Computed values

Within GGA-PBEsol, tetragonal zirconium dihydride (under 10 GPa pressure) (remark: doubtful) is found to have a Voigt–Reuss–Hill shear modulus of 41.34 GPa, an E_VRH of 115.1 GPa, an elastic constant C44 of 43.30 GPa, a ν (Hill average) of 0.392, a longitudinal acoustic velocity (polycrystalline average) of 6.150 km/s and a polycrystalline transverse sound velocity of 2.590 km/s.
tetragonal CSi2 (I-4m2, #119) was studied in GFN1-xTB (tight binding), where its volume per atom equals 14 Å³/atom.
Within GFN1-xTB (tight binding), trigonal Ge3Si (P3m1, #156) ((0001) in-plane biaxial strain of -4.5%, no out-of-plane cell relaxation) is found to have a theoretical bandgap of 0.0 eV.
Within PET-OMAD-S (machine-learned potential), AlGa3P4 (P-43m) is found to have an incompressibility of 80 GPa.
YCu (Pm-3m) was studied in DFT-LDA, where its volume per atom equals 19 Å³/atom.
cubic Ga3BP4 (P-43m, #215) was studied in GGA-PBEsol, where its volume per atom equals 18 Å³/atom.
half-Heusler TiNiGe (F-43m) (at 12 GPa) was studied in DFT-LDA, where its effective mass of electrons equals 0.82 mₑ.
Within GGA-PBEsol, hexagonal cobalt(II) telluride (P63/mmc, #194) is found to have a volume per atom of 17 Å³/atom.
tetragonal intermetallic Al2Ir (P4/mmm, #123) was studied in DFT-LDA, where its enthalpy of formation equals -0.7 eV per atom.
Within r²SCAN, hexagonal TaNbP2 (tantalum niobium phosphide) (P-6m2, #187) is found to have an enthalpy of formation of -1.1 eV per atom.
Within PET-OMAD-S (machine-learned potential), tetragonal InAlP2 (indium aluminum phosphide) (P-4m2, #115) is found to have a Voigt–Reuss–Hill shear modulus of 33.83 GPa, an E_VRH of 88.00 GPa, an elastic constant C11 of 128.8 GPa, an elastic constant C12 of 35.04 GPa, an elastic constant C13 of 57.75 GPa and an elastic constant C33 of 102.7 GPa.
Zn2SeTe (P-4m2) (at 4 GPa) was studied in PBE0@PBE, where its theoretical bandgap equals 2.8 eV. Experimentally, ZnSe0.5Te0.5 (alloy, F-43m) at ambient pressure has a band gap of 2.12 eV.
Within GGA-PBEsol, Hf2TiC2N (P-3m1) is found to have a D_calc of 10.93 g/cm3, an average nearest-neighbour interatomic distance of 2.226 Å, a lattice parameter a of 3.173 Å, a unit-cell parameter c of 7.721 Å and an avg. NN distance at the Ti site (6 neighbors) of 2.208 Å.
Within MACE-MPA-0 (machine-learned potential), Cu (Fm-3m) (-0.8% biaxial strain in the (001) plane) is found to have a volume per atom of 12 Å³/atom. Experimentally, unstrained Cu (Fm-3m) has a volume of 11.81 Å³/atom (diffraction).
Within GGA-PBE, cubic lead sulfide (Fm-3m, #225) (cell parameters taken from PbSe) is found to have a Voigt–Reuss–Hill shear modulus of 24.23 GPa, an E_VRH of 58.36 GPa, an elastic constant C11 of 74.30 GPa, an elastic constant C12 of 12.24 GPa, an elastic constant C44 of 20.51 GPa and a ν (Hill average) of 0.205. Experiment gives unstrained PbS (Fm-3m) a Poisson's ratio of 0.27 (polycrystal). Experiment gives unstrained PbS (galena, Fm-3m) a shear modulus of 32.6 GPa (isotropic mean value for mineral), a C12 of 29.8 GPa (single crystal, 298 K) and a C44 of 25 GPa (single crystal, 298 K). Experiment gives unstrained PbS (rock salt, Fm-3m) a Young's modulus of 70.2 GPa (ultrasonic sound velocity) and a C11 of 127 GPa (300 K).
Within PET-MAD-S 1.6 (machine-learned potential), WSiAs (P4/nmm) is found to have a Voigt–Reuss–Hill shear modulus of 83.17 GPa, an E_VRH of 214.3 GPa, an elastic constant C11 of 220.9 GPa, an elastic constant C12 of 153.9 GPa, an elastic constant C13 of 109.1 GPa and an elastic constant C33 of 341.8 GPa.